Computed values

Q: What does PBEsol, harmonic give for rhombohedral BaTiO3?
A: The lowest zone-centre optic phonon wavenumber calculated with PBEsol (negative when imaginary) is 164 1/cm, the highest Γ-point phonon frequency without LO-TO splitting (PBEsol) is 517 1/cm, the PBEsol frequency of the softest cell-doubling mode (negative values denote imaginary modes) is 101 1/cm, the largest imaginary phonon frequency from PBEsol (shown as negative, 0 if none) is 0 1/cm, the ω_max (PBEsol phonons) is 769 1/cm and the mean vibrational frequency calculated with the PBEsol functional is 312 1/cm.
As measured, BaTiO3 (R3m) has a highest zone-centre phonon of 522 cm⁻¹ (single crystal, Raman scattering).

Q: What does PBEsol, harmonic give for Cs2BaPa2O7 (I4/mmm, no. 139)?
A: The lowest zone-centre optic phonon wavenumber calculated with PBEsol (negative when imaginary) is 49 1/cm, the highest Γ-point phonon frequency without LO-TO splitting (PBEsol) is 665 1/cm, the PBEsol frequency of the softest cell-doubling mode (negative values denote imaginary modes) is -54 1/cm, the largest imaginary phonon frequency from PBEsol (shown as negative, 0 if none) is -54 1/cm and the ω_max (PBEsol phonons) is 767 1/cm.

Task: estimate the PBEsol, harmonic result for RaBaHf2O6 (Fm-3m).
Answer: lowest zone-centre optic phonon wavenumber calculated with PBEsol (negative when imaginary) 79 1/cm, highest Γ-point phonon frequency without LO-TO splitting (PBEsol) 793 1/cm, PBEsol frequency of the softest cell-doubling mode (negative values denote imaginary modes) 74 1/cm, largest imaginary phonon frequency from PBEsol (shown as negative, 0 if none) 0 1/cm, ω_max (PBEsol phonons) 793 1/cm and mean vibrational frequency calculated with the PBEsol functional 271 1/cm

Q: What does PBEsol, harmonic give for LiTl4Cl5 (P4/m, no. 83) (element: Li)?
A: The lowest zone-centre optic phonon wavenumber calculated with PBEsol (negative when imaginary) is 18 1/cm, the highest Γ-point phonon frequency without LO-TO splitting (PBEsol) is 298 1/cm, the PBEsol frequency of the softest cell-doubling mode (negative values denote imaginary modes) is 9 1/cm, the largest imaginary phonon frequency from PBEsol (shown as negative, 0 if none) is 0 1/cm, the ω_max (PBEsol phonons) is 327 1/cm and the mean vibrational frequency calculated with the PBEsol functional is 98 1/cm.